DFT results

At the r2SCAN+D3(BJ) level, N2SeS2O2 (C2/c, no. 15) (2 GPa) shows a calculated smallest valence-to-conduction band gap at the same k-point of 1.487 eV.

According to mTASK, ordered Ge0.75Sn0.25C (P-6m2, no. 187) has a calculated smallest valence-to-conduction band gap at the same k-point of 1.308 eV.

At the HSE06 level, Ag2ZnSiO4 (Pc) (-1% uniaxial strain along [001]) shows a calculated smallest valence-to-conduction band gap at the same k-point of 2.291 eV, a strain energy of 0.288 meV/atom and a stress along the uniaxial loading direction (positive for tension) of -0.695 GPa.

According to HISS+SOC, AlVO4 (Cmcm) has a calculated smallest valence-to-conduction band gap at the same k-point of 5.475 eV.

At the mBEEF level, potassium cadmium tin sulfide (K2CdSnS4) (I-4, no. 82) (0.5 GPa) shows a calculated smallest valence-to-conduction band gap at the same k-point of 2.575 eV.

According to M06-SX, monoclinic Cu2GeS3 (+1.5% biaxial strain parallel to (010)) has a calculated smallest valence-to-conduction band gap at the same k-point of 1.448 eV. Measurements on unstrained Cu2GeS3 (Cc) find a band gap of 1.65 eV (powder, 295 K, quantum-efficiency edge).

According to HISS, silver thallium gallium fluoride (AgTl2GaF6) (P-3m1, no. 164) has a calculated smallest valence-to-conduction band gap at the same k-point of 5.764 eV.

At the HISS level, Ga4AlAsSb4 (R3m) (remark: doubtful) shows a calculated smallest valence-to-conduction band gap at the same k-point of 0.339 eV.